ZrTi3O8 (space group P-4m2) by DFT-PBEsol -> cell volume per atom 12.1 Å³/atom
TaVWN$_3$ (space group #38) by PET-OMAD-S (machine-learned potential) -> Hill shear modulus 191.8 GPa, E$_{VRH}$ 482.1 GPa, ν$_H$ 0.257, longitudinal acoustic velocity (polycrystalline average) 6.718 km s⁻¹, transverse sound velocity v$_t$ of the polycrystalline aggregate 3.842 km s⁻¹, Debye characteristic temperature from elastic data 594.9 K
KIn$_2$CSb (space group #99) by PET-OMat-S (machine-learned potential) -> formation energy per atom 0.50 eV/atom
γ-copper(I) chloride, -1% uniaxial deformation along [001] by GFN1-xTB (tight binding) -> calculated direct gap E$_g$,dir 1.752 eV; vs expt.: unstrained CuCl (F-43m): band gap 3.4 eV (4 K)
ZrSnO4 (space group Cmmm) by GW (G0W0 from PBE) -> calculated energy band gap 3.68 eV
YSc$_4$GaN$_6$ (space group #65) by r²SCAN+rVV10 -> formation energy per atom -1.80 eV/atom
SrAl$_2$B$_2$O$_7$ (space group #155) by DFT-PBEsol (remark: doubtful) -> hole effective mass (harmonic mean over directions) 4.843 mₑ
CuAl$_2$O$_2$S$_2$ (space group #74), +0.5% uniaxial deformation along [010] by DFT-PBEsol -> cell volume per atom 12.9 Å³/atom
boron arsenide (BAs), freestanding sheet by GFN1-xTB (tight binding) -> frequency of the lowest Γ-point optical mode (negative values denote imaginary frequencies) -190.1 cm^-1
ScMn6Ge6 (space group P6/mmm) by DFT-PBE -> formation energy per atom -0.33 eV/atom
baddeleyite titanium dioxide by DFT (LDA) -> calculated energy band gap 2.15 eV; vs expt.: TiO2 (phase not stated): band gap 3.2 eV (bulk)
Si$_5$C$_3$Ge$_2$ (space group #160) by PET-OMAD-S (machine-learned potential) -> cell volume per atom 13.5 Å³/atom